lanthanum iron scandium oxide La2FeScO6 [P4/mmm] by MACE-MPA-0 (machine-learned potential) -> volume per atom 13 Å^3/atom
BeSiN2 (beryllium silicon nitride) [P-6m2] by PW91 -> volume per atom 10 Å^3/atom; vs experimental value: BeSiN2 (Pna21): volume 8.36 Å³/atom (diffraction)
Hf2ZrSnO8 [Pmm2] by MACE-MPA-0 (machine-learned potential) -> volume per atom 12 Å^3/atom
cobalt nickel silicide CoNi3Si8 [Pm-3m], -1% (111) biaxial strain by GFN1-xTB (tight binding) -> volume per atom 14 Å^3/atom